Within vdW-DF3-opt2, beta-magnesium chloride is found to have an average volume per atom of 22.0 A^3/atom. In the lab, it shows a volume of 22.68 Å³/atom (diffraction).
Within r²SCAN, BrMn2N (R-3m) is found to have a theoretical band gap of 1.84 eV.
the manganese vanadium nitride MnV4N5 (Cmcm) was studied in r²SCAN, where its average volume per atom equals 8.6 A^3/atom.
the lithium gold indium selenide LiAuIn2Se4 (C2/m) was studied in r2SCAN+rVV10, where its theoretical band gap equals 1.58 eV.
Within r2SCAN+rVV10, aragonite-type strontium carbonate is found to have a density of 3.87 g/cm³, a formation energy with respect to competing phases of -465 meV per atom and a cohesive energy Ec of 6.15 eV/atom. When SrCO3 (Pnma) is measured, the density is 3.7 g/cm³ (strontianite, 298 K).
Within r²SCAN, Pt3B (P63/mcm) is found to have an average volume per atom of 13.6 A^3/atom.
Within r²SCAN, the Mn-Ni-Be-Al compound MnNiBeAl (F-43m) is found to have a density of 5.40 g/cm³, a cohesive energy Ec of 4.15 eV/atom and a density of states at the Fermi energy of 0.24 per eV per atom.
Within HSEsol, the calcium lutetium copper sulfide CaLuCuS3 (P2_1/m) is found to have a net spin moment of 0.00 μB per atom.
the sodium ytterbium oxide NaYbO2 (R-3m) was studied in r²SCAN, where its heat of formation equals -2.82 eV/atom.
Within r²SCAN, Mg2Ni3Si-type GaRh3Sm2 is found to have an average volume per atom of 18.2 A^3/atom.
Within r²SCAN, Li2TlBO4 (I-42m) is found to have a bulk modulus K of 107 GPa.
the lithium iridium oxide LiIrO3 (C2/m) was studied in r²SCAN, where its density equals 7.15 g/cm³ and its cohesive energy Ec equals 4.61 eV/atom.